{"formula": "monoclinic Sm2O3", "xc": "r²SCAN", "shear modulus [GPa]": 59.9, "Young's modulus [GPa]": 158, "Poisson ratio": 0.32, "density [g/cm³]": 7.74, "hydrostatic bulk modulus [GPa]": 139, "universal anisotropy index": 1.0, "measured": "shear modulus = 54.8 GPa (polycrystal, room-temperature moduli extrapolated linearly to zero porosity), Young's modulus = 150 GPa (polycrystal, fit of published measurements to zero porosity and 0 degC), density = 7.43 g/cm³ (monoclinic), bulk modulus = 153 GPa (powder, pressure-volume equation of state); Sm2O3 (phase not stated): Poisson's ratio = 0.32 (293 K)"}
{"formula": "Au2InGaSe4", "sg": "No. 82", "xc": "r2SCAN+rVV10", "electrons per atom (filled shells, Au 5d)": 9.7, "band centre from the Fermi level (filled shells, Au 5d) [eV]": -3.42, "electrons per atom (filled shells, In 5s)": 1.1, "band centre from the Fermi level (filled shells, In 5s) [eV]": -6.62, "electrons per atom (filled shells, In 5p)": 1.5, "electrons per atom (filled shells, Ga 4s)": 1.1}
{"formula": "C6H4N2O10Zn", "sg": "No. 15", "xc": "r2SCAN+rVV10", "mean Bader basin volume (Zn) [Å³]": 9.0, "mean Bader basin volume (C) [Å³]": 7.0, "mean Bader basin volume (O) [Å³]": 14.9, "mean Bader basin volume (N) [Å³]": 6.6, "mean Bader basin volume (H) [Å³]": 1.8}
{"formula": "Ti2Ta2Zn", "sg": "Fmmm", "xc": "r²SCAN", "quadrupole coupling size (Ta) [MHz]": 838, "highest NQR line (Ta) [MHz]": 179, "field gradient Vzz (Zn) [×10²¹ V/m²]": -6.65, "field gradient's asymmetry (Zn)": 0.62, "quadrupole coupling size (Zn) [MHz]": 19.6, "highest NQR line (Zn) [MHz]": 5.53}